Task: estimate the r²SCAN result for PdAsSe [P2₁3, #198].
Answer: volume 19.3 Å³/atom
Measurements on it find a volume of 18.87 Å³/atom (diffraction).

Q: What does r²SCAN + SOC give for InGa₂N₃ [Cmc2₁, #36]?
A: The undoped Seebeck coefficient (a, 900 K) is -598 μV/K, the undoped Seebeck coefficient (b, 900 K) is -599 μV/K and the undoped Seebeck coefficient (c, 900 K) is -621 μV/K.

Q: What does r²SCAN give for InGa2AlO6 [C2/c]?
A: The highest polar longitudinal frequency is 817 cm-1.

Task: estimate the PBEsol result for FePd₆Cu [P4/mmm, #123].
Answer: current weighted mean free path at 300 K 24 nm and currents spin polarisation towards the majority 67 %

Task: estimate the r²SCAN result for Na₃OsH₇ [P4₂/mnm, #136].
Answer: volume 10.8 Å³/atom

Q: What does r²SCAN give for Ag₂Ta₄O₁₁ [R3̄c, #167]?
A: The strongest Raman line is 505 cm-1, the strongest Raman line percent of area is 20, the strongest Raman line efficiency is 270 ×10⁻⁹ per cm per sr, the total Raman efficiency is 1300 ×10⁻⁹ per cm per sr and the mean electronic permittivity is 5.52.

Task: estimate the r²SCAN result for Ni3Ti-type HfPd₃.
Answer: rms displacement along one axis at 298 K (Hf) 0.066 Å and rms displacement along one axis at 298 K (Pd) 0.067 Å

Q: What does r²SCAN give for orthorhombic RuB₂?
A: The highest mode slope is 4.0 cm-1/GPa, the highest mode Gruneisen parameter is 1.41, the least Gruneisen parameter of modes from 50 cm-1 is 0.99 and the bulk modulus is 293 GPa.
In experiments on it, the bulk modulus is 281 GPa (X-ray diffraction under pressure).

Q: What does r²SCAN give for AgZn₂BO₄ [I4̄2m, #121] (remark: signs depend on the cell's orientation)?
A: The ions' part of the Pockels coefficient (r63) is -0.84 pm/V and the ions' part of the Pockels coefficient (r41) is -0.60 pm/V.

Task: estimate the r²SCAN+rVV10 result for AsP₅ [Cm, #8].
Answer: isochoric specific heat at 298 K 0.554 J/(g K)

Q: What does r²SCAN give for MgNi₂P [Pnma, #62]?
A: The highest phonon frequency is 419 cm-1, the mean phonon frequency is 234 cm-1, the Debye temperature of the mean phonon frequency is 449 K, the widest phonon gap is 42 cm-1, the zero point energy is 43.5 meV/atom and the isochoric specific heat at 298 K is 0.513 J/(g K).

Task: estimate the r²SCAN+rVV10 and r²SCAN result for MgHg₃Te₄ [I4̄2m, #121].
Answer: strongest infrared line 246 cm-1, strongest infrared line's intensity 399 km/mol, total infrared intensity 1408 km/mol and highest polar longitudinal frequency 259 cm-1

Q: What does HSE06 + SOC give for LaCuTeS [P2₁/c, #14]?
A: The undoped Seebeck coefficient (600 K) is -112 μV/K and the undoped Seebeck coefficient (900 K) is -84 μV/K.

Q: What does r²SCAN give for YBiO3 [C2/c] (at 300 K)?
A: The frequency below which heat is carried (50%) is 47 cm-1 and the frequency below which heat is carried (90%) is 202 cm-1.

Q: What does r²SCAN+U give for BiNiIrO6 [P42nm] (at 600 K)?
A: The frequency below which heat is carried in 100 nm grains (50%) is 75 cm-1 and the frequency below which heat is carried in 100 nm grains (90%) is 162 cm-1.

Q: What does r²SCAN give for ordered GaAs₀.₇₅P₀.₂₅ [P4̄3m, #215]?
A: The electron Frohlich coupling is 0.071, the electron polaron binding is 2.8 meV, the electron polaron mass is 0.073 m_e, the hole Frohlich coupling is 0.164, the hole polaron binding is 6.4 meV and the hole polaron mass is 0.41 m_e.

Q: What does r²SCAN give for GdOCl [P4/nmm, #129] (for T = 300 K)?
A: The cubic forces at classical thermal displacements percent of harmonic is 13, the four phonon percent of heat carrying phonons scattering is 9 and the tunnelling percent of conductivity is 3.

Q: What does r²SCAN give for NbP [I4₁md, #109] (for T = 300 K)?
A: The cubic forces at classical thermal displacements percent of harmonic is 12, the four phonon percent of heat carrying phonons scattering is 2 and the tunnelling percent of conductivity is 0.00.

Task: estimate the r²SCAN+rVV10 result for CuCd₂GaTe₄ [I4̄2m, #121].
Answer: specific heat at 300 K 0.224 J/(g K)

Q: What does r²SCAN + SOC give for holes in Li7TaO6 [R3]?
A: The Seebeck coefficient at 900 K (doping 1e+18 per cm³) is 848 μV/K, the Seebeck coefficient at 900 K (doping 1e+19 per cm³) is 650 μV/K, the Seebeck coefficient at 900 K (doping 1e+20 per cm³) is 453 μV/K and the Seebeck coefficient at 900 K (doping 1e+21 per cm³) is 263 μV/K.

Q: What does r²SCAN + SOC give for electrons in Cu₂MgGeTe₄ [I4̄2m, #121] (remark: The undoped crystal's own electrons and holes change the coefficient by 10 μV/K or more up to 10¹⁸ per cm³ at 300 K, up to 10¹⁹ at 600 K and up to 10²⁰ at 900 K, and the second set's often at heavier doping and lower temperature too. Those values hang on the gap, and on giving electrons and holes the same relaxation time. r2SCAN usually makes a gap too narrow. HSE06 gives these bands a gap of 0.71 eV)?
A: The Seebeck coefficient at 300 K (doping 1e+18 per cm³) is -401 μV/K, the Seebeck coefficient at 300 K (doping 1e+19 per cm³) is -228 μV/K, the Seebeck coefficient at 300 K (doping 1e+20 per cm³) is -82 μV/K and the Seebeck coefficient at 300 K (doping 1e+21 per cm³) is -36 μV/K.

Q: What does r²SCAN give for wurtzite BeO?
A: The vibrational free energy (50 K) is 117 meV/atom, the vibrational free energy (100 K) is 117 meV/atom, the vibrational free energy (200 K) is 116 meV/atom, the vibrational free energy (298 K) is 111 meV/atom, the vibrational free energy (600 K) is 71 meV/atom and the vibrational free energy (1000 K) is -31 meV/atom.

Q: What does r²SCAN + SOC give for holes in BaPtF₆ [R3̄m, #166] (remark: The holes are so heavy that they may hop rather than move in bands, which the calculation assumes)?
A: The Seebeck coefficient at 600 K (doping 1e+18 per cm³) is 834 μV/K, the Seebeck coefficient at 600 K (doping 1e+19 per cm³) is 636 μV/K, the Seebeck coefficient at 600 K (doping 1e+20 per cm³) is 437 μV/K and the Seebeck coefficient at 600 K (doping 1e+21 per cm³) is 234 μV/K.

Q: What does r²SCAN + SOC give for holes in BaBiO(AsO₄) [P1̄, #2]?
A: The Seebeck coefficient at 300 K (doping 1e+18 per cm³) is 639 μV/K, the Seebeck coefficient at 300 K (doping 1e+19 per cm³) is 442 μV/K, the Seebeck coefficient at 300 K (doping 1e+20 per cm³) is 249 μV/K and the Seebeck coefficient at 300 K (doping 1e+21 per cm³) is 92 μV/K.